DFT results

Formula; Space group; Case; experimental value; Theory; Volume [Å³/atom]
monoclinic O₄TaY; P2₁, #4; -; O4TaY (P2/c): volume = 12.22 Å³/atom (diffraction); PET-OMat-S+D3(BJ) (machine-learned potential); 11.9
monoclinic HfN₂Nb; P2/m, #10; -; -; r2SCAN; 11.1
monoclinic MoPdSe₄; P2/m, #10; -; -; r²SCAN+rVV10; 21.1
tetragonal CoIrNiSi₆; I4mm, #107; under 3 GPa pressure; -; MACE-MPA-0 (machine-learned potential); 13.7
hcp La; P63/mmc; -; La (Fm-3m): volume = 37.30 Å³/atom (diffraction); r2SCAN; 38.3
hexagonal Cu₂Y₃; P6₃/m, #176; +2% biaxial strain parallel to (112̄0); -; PBEsol; 23.4
NbMoAs2; Pmm2; +3% biaxial strain in the (010) plane; -; PBEsol; 17.1
cubic C; Fd3̄m, #227; under 4 GPa pressure; C (Fd-3m) at ambient pressure: volume = 5.67 Å³/atom (323 K, diffraction); SCC-DFTB (tight binding); 5.6